Simulation summary

At the r2SCAN+rVV10 level, orthorhombic ScSCl (#59) shows a V/N of 23 Å³/atom.
According to DFT-r2SCAN, Ba4ZrO6 (R-3c) has a V/N of 18 Å³/atom.
According to r2SCAN+rVV10, Tl2BiF5 (Amm2) has a V/N of 18 Å³/atom.
According to r2SCAN+rVV10, tetragonal Sc2Ti2Si2H (#139) has a V/N of 16 Å³/atom.
At the r2SCAN+rVV10 level, rhombohedral WSi2As2P2 (#160) shows a V/N of 20 Å³/atom.
At the DFT-r2SCAN level, HfIr (Cmcm) shows a V/N of 18 Å³/atom.
According to DFT-r2SCAN, rhombohedral NaSb(PO4)2 (#148) has a V/N of 13 Å³/atom.
At the DFT-PBE level, triclinic BaAl2TeSe6 (#1) shows a V/N of 32 Å³/atom.
At the DFT-r2SCAN level, LiMgVO4 (Cmcm) shows a V/N of 11 Å³/atom. Measurements on LiMgVO4 (Cmcm) find a volume of 10.80 Å³/atom (293 K, diffraction).
At the DFT-r2SCAN level, Sr2Rh5B4 (Fmmm) shows a V/N of 14 Å³/atom. In the lab, it shows a volume of 14.64 Å³/atom (diffraction).
At the r2SCAN+rVV10 level, tetragonal KCuTe2 (#129) shows a V/N of 29 Å³/atom.
At the DFT-r2SCAN level, tetragonal HfCuGe (#139) shows a V/N of 16 Å³/atom.
At the r2SCAN+rVV10 level, tetragonal vanadium dihydride (#139) shows a V/N of 7 Å³/atom. In experiments on VH2 (Fm-3m), the volume is 6.49 Å³/atom (diffraction).
According to DFT-r2SCAN, SrTa2O6 (Pnma) has a V/N of 13 Å³/atom. As measured, it has a volume of 13.12 Å³/atom (diffraction).
At the DFT-r2SCAN level, orthorhombic thallium calcium chloride (#62) shows a V/N of 29 Å³/atom.
According to r2SCAN+rVV10, orthorhombic lithium tellurite (#36) has a V/N of 13 Å³/atom. As measured, Li2TeO3 (C2/m) has a volume of 27.53 Å³/atom (diffraction).